| formula | symmetry | case | expt. | method | remark | result |
|---|---|---|---|---|---|---|
| Li3TaSe2Te2 | Cmm2 | +0.75% uniaxial strain along [010] | - | PET-OMat-S (machine-learned potential) | - | energy relative to the unstrained cell 0.060 meV/atom; uniaxial stress, positive in tension 0.078 GPa |
| RuNi2Cu | No. 187 | -0.75% [1-100] uniaxial strain | - | PBEsol | - | electron-phonon coupling constant λ 0.268; electrons' mean free path at 300 K 8.015 nm |
| Pb2CdSn3S6 | No. 12 | - | - | PBEsol | without LO-TO splitting | highest zone-center phonon 245 cm-1 |
| MgCd2Hg2S5 | No. 44 | - | - | HSE06 | - | calculated band gap 1.55 eV |
| herzenbergite (SnS) | - | - | band gap 1.07 eV (orthorhombic, ceramic) | GLLB-SC | - | calculated band gap 1.61 eV |
| SrSeO4 | No. 88 | ε_biax = -2.25% in the (001) plane | - | r2SCAN | - | lowest optical phonon at the zone centre (negative if imaginary) 98.69 cm⁻¹; mean electronic relative permittivity 2.983; long-wavelength refractive index (mean over directions) 1.727; birefringence (extraordinary less ordinary index) -0.011 |
| Sr2CuPdCl8 | No. 69 | - | - | PET-OMat-S+D3(BJ) (machine-learned potential) | not the ground state | volume 24.8 Å³/atom |
| ScNiC2 | No. 38 | same cell size and shape as LaNiC2 | - | HSE06 | - | calculated band gap 0.00 eV |